Calculated properties

| formula | space group | case | method | result | experiment |
|---|---|---|---|---|---|
| AlTaO4 | Cmc21 | +1.5% biaxial strain in the (001) plane | HSEsol | calculated energy band gap 4.45 eV | - |
| zinc-blende gallium nitride | F4̄3m | - | MS2 | cell volume per atom 11.8 Å3/atom | GaN (P63mc): volume = 11.52 Å³/atom (diffraction) |
| Al₃NP₂ | C222 | +2% uniaxial strain along [100] | GGA-PBEsol | lattice parameter a 5.195 Å; b-axis length 15.06 Å; lattice constant c 5.076 Å; ρ_calc 2.624 g cm⁻³; avg. NN distance rNN 2.099 Å; shortest P nearest-neighbour distance 2.302 Å | - |
| MnPtGa | P63/mmc | - | TPSS | near-Fermi-level density of states (DOS, window half-width ≈ 0.2 eV) 0.533 states/eV per atom; spin polarization near EF -28.69 %; maximum spin magnetic moment on a single atom 3.291 μ_B | - |